Computed values

Task: estimate the r²SCAN+rVV10+SOC result for Zr2ZnAl(010) (space group #38) (slab thickness = 6.7 Å) (remark: doubtful: it includes the strain energy of another functional's geometry).
Answer: surface energy 1.95 J/m²

Q: What does r²SCAN give for the (110) surface of La2O (space group P4/mmm) (10.2 Å film)?
A: The mean distance to the nearest neighbour is 2.511 Å, the distance between the film's outermost nuclei is 8.038 Å and the shortest distance between two atoms is 2.377 Å.

Q: What does HSE give for Bi substituting for Mg in MgCd2HgS4 (space group Pm) (1 in 4)?
A: The computed widest gap near the Fermi level is 1.959 eV and the computed gap between filled and empty levels is 0.000 eV.

Q: What does PBEsol+SOC give for CsPrS2(11-20) (space group #166) (slab thickness = 8.4 Å) (remark: doubtful: differences from other cells or methods may come from unequal k-meshes, smearings or other settings)?
A: The surface energy is 0.55 J/m².

Task: estimate the HSE result for Ti3GeN2 (space group #194).
Answer: density of states within about 0.4 eV of the Fermi level 0.325 states/eV per atom

Q: What does GGA-PBEsol give for the (110) surface of K2PuCl6 (space group C2/m) (5.9 Å film)?
A: The mean distance to the nearest neighbour is 2.693 Å, the distance between the film's outermost nuclei is 2.903 Å and the shortest distance between two atoms is 2.571 Å.

Task: estimate the r²SCAN result for RuPtNi2Al4 (space group P4mm).
Answer: lattice constant a 3.006 Å and lattice constant c 11.34 Å

Task: estimate the r²SCAN result for Fe2Pd5(001) (space group #15) (slab thickness = 3.5 Å) (remark: doubtful: it includes the strain energy of another functional's geometry).
Answer: surface energy 1.80 J/m²

Q: What does HSE give for a sheet of PbBi2S4 (space group #166) (thickness of 2 layers)?
A: The ionization potential is 6.57 eV.

Task: estimate the CHGNet 0.3.0 (machine-learned potential) result for SrRhF6(11-20) (space group #166) (slab thickness = 3.6 Å).
Answer: surface energy 0.10 J/m²

Task: estimate the r²SCAN result for Ca2MnAlO5 (space group Ima2).
Answer: lattice constant a 14.58 Å, lattice constant b 5.561 Å and lattice constant c 5.287 Å
When it is measured, a = 14.953, b = 5.463, c = 5.231 Å (2 K, neutron powder diffraction, on the paper's own axes).

Task: estimate the r²SCAN0 result for Pd incorporated on the Mg sublattice (site 1 of 2) in beta-magnesium molybdate (1 of 4 replaced).
Answer: computed widest gap near the Fermi level 4.448 eV, computed gap between filled and empty levels 4.448 eV, net spin moment of the cell 2 μB and largest spin moment on one atom 1.479 μB
In experiments on undoped MgMoO4 (C2/m), the band gap is 4.97 eV (single crystal, optical absorption edge).